Computed values

hexagonal Zr6HfAl (P-6m2) | HSE06 | elastic stiffness coefficient c33: 189.1 GPa | elastic stiffness coefficient c44: 52.14 GPa | Poisson's ratio from the Hill-averaged bulk and shear moduli: 0.279 | polycrystalline longitudinal sound velocity: 4.952 km s⁻¹ | aggregate shear-wave velocity V_S: 2.741 km s⁻¹ | Debye temperature derived from elastic moduli: 322.8 K
MnGa2O4 (P-3m1) | HSE06 (remark: not the ground state) | magnetic moment per atom: 0.71 μ_B/atom
Ca3SeC3 (Cmmm) | HSE06 | heat of formation: -0.63 eV atom⁻¹
ZnSe (zinc selenide) | optB88-vdW | cell volume per atom: 23.8 Å³ per atom; vs experimental value: volume = 22.76 Å³/atom (diffraction)
tetragonal BeCdO2 (I-42d), under an applied pressure of 6 GPa | PBEsol+D3(BJ)-ATM | wavenumber of the lowest-lying optical phonon at the Brillouin zone centre (negative if imaginary): 119.0 1/cm | orientationally averaged electronic relative permittivity ε_r,∞: 4.718 | long-wavelength refractive index n_∞ averaged over polarisation directions: 2.172 | optical birefringence (extraordinary minus ordinary): -0.008
tetragonal InGa5As6 (P-4m2) | LDA (remark: doubtful: it includes the strain energy of another functional's geometry) | heat of formation: -0.28 eV atom⁻¹
monoclinic Sc2TiGeO7 (Cm) | r2SCAN | shear modulus (VRH average): 55.73 GPa | Young's modulus (Voigt–Reuss–Hill average): 148.7 GPa | highest Gamma-point phonon wavenumber of the calculated cell: 955.4 1/cm | Poisson's ratio from the Hill-averaged bulk and shear moduli: 0.334 | polycrystalline longitudinal sound velocity: 7.684 km s⁻¹ | aggregate shear-wave velocity V_S: 3.838 km s⁻¹
monoclinic Ba3Hf2TiP6 (C2/m) | HSE06 | heat of formation: -1.19 eV atom⁻¹